DFT results

hexagonal Laves phase zirconium dialuminide by RPBE//rev-vdW-DF2 → formation energy -0.54 eV per atom [observed: formation enthalpy = -169 kJ/mol (give or take 0.023, at 298 K, by solution calorimetry)]
α-zinc phosphide (P4_2/nmc) by optB88-vdW//rev-vdW-DF2 (remark: not checked against measurements) → formation energy (from solid Zn and black phosphorus) -0.22 eV per atom
sigma-phase Ta2Al by rev-vdW-DF2 → formation energy -0.24 eV per atom [observed: formation enthalpy = -34.2 kJ/mol, or -0.118 eV/atom (298 K, Knudsen effusion mass spectrometry)]
gamma-TiAl (P4/mmm) by r²SCAN+rVV10//rev-vdW-DF2 in VASP → formation energy -0.46 eV per atom [observed: formation enthalpy = -72.7 kJ/mol]